| crystal | space group | case | expt. | functional | remark | result |
|---|---|---|---|---|---|---|
| intermetallic Nb3Mo5 | #229 | Zr at the Nb position (Zr_Nb), 1 in 12 | - | r2SCAN | - | substitution energy E_sub 0.4 eV |
| Ag5Se4 (silver selenide) | #87 | - | - | PET-MAD-S 1.6 (machine-learned potential) | - | G_VRH 8.33 GPa; Hill-averaged Young's modulus 23.62 GPa; elastic tensor component C11 63.04 GPa; elastic tensor component C12 37.13 GPa; elastic tensor component C13 38.29 GPa; elastic tensor component C33 73.56 GPa |
| GdP5 (gadolinium phosphide) | #11 | - | a = 4.928, b = 9.446, c = 5.37 Å (diffraction structure determination, on the paper's own axes) | PBEsol | - | a 4.834 Å; cell length b 9.405 Å; unit-cell parameter c 5.333 Å; ρ_calc 4.401 g/cm3; mean nearest-neighbour distance 2.297 Å; lattice angle β of the conventional cell 103.7 degrees |
| intermetallic CoPd3 | #123 | (110) slab, 3.8 Å film | - | HSE12s | doubtful | electron spin polarization in an energy window around EF -31.61 % |
| Cd2ZnS3 (cadmium zinc sulfide) | #8 | Se at the S position (Se_S) (site 5 of 6), 1 in 18 | - | HSE06 | - | calculated widest DOS gap near the Fermi level EF 2.351 eV; calculated energy gap between occupied and unoccupied states 2.351 eV |
| wurtzite-derived zinc silicon nitride | - | Pb at the Si position (Pb_Si), 1 in 8 | - | r2SCAN+rVV10 | - | calculated widest DOS gap near the Fermi level EF 2.705 eV; calculated energy gap between occupied and unoccupied states 2.705 eV |
| Mn8Be6Si6O24SeS | #195 | - | - | optB88-vdW+U | not the ground state | net magnetic moment μ 0.9 μB per atom |
| NiSeS5F2 | P1 | - | - | r2SCAN+rVV10 | doubtful: it includes the strain energy of another functional's geometry | ΔH_mix relative to NiS6F2 (P-1) and NiSe6F2 (P-1) 2.774 meV per atom |
| intermetallic Ca2Mg25Sc18Ru9 | #8 | close pair | - | optPBE-vdW | - | N(E) within ~0.4 eV of EF 0.500 states/eV per atom |
| Ga2In2SSe3 | #6 | - | - | HSE06+D3(BJ) | - | formation energy per atom -0.6 eV/atom |
| TiAgCuMgS4 | #82 | - | - | PET-OMat-S+D3(BJ) (machine-learned potential) | - | K0 72 GPa |
| La5Sn2Ge (lanthanum tin germanide) | #55 | (010) slab, 19.0 Å film | - | PET-OMat-S (machine-learned potential) | - | γ_surf 0.8 J/m² |
| pseudolyonsite (copper(II) orthovanadate) | - | - | Cu3V2O8 (P-1): band gap 2.18 eV (powder, diffuse reflectance) | HSEsol | not the ground state; doubtful | calculated widest DOS gap near the Fermi level EF 2.522 eV |
| Ta2WMo2 | Fmm2 | (010) surface, 4.6 Å film | - | r2SCAN+SOC | - | γ_surf 2.9 J/m² |
| InCoSb (indium cobalt antimonide) | #216 | Ni at the Co position (Ni_Co), 1 in 8 | - | PBEsol | - | substitution energy E_sub -0.5 eV |
| BaCoNiP2 (barium cobalt nickel phosphide) | #119 | - | - | MACE-MPA-0 (machine-learned potential) | - | elastic tensor component C44 45.32 GPa; Voigt-Reuss-Hill Poisson ratio ν_VRH 0.287; polycrystalline longitudinal sound velocity 4.971 km/s; transverse elastic wave velocity in the polycrystal 2.718 km/s; elastic Debye temperature θD 341.6 K |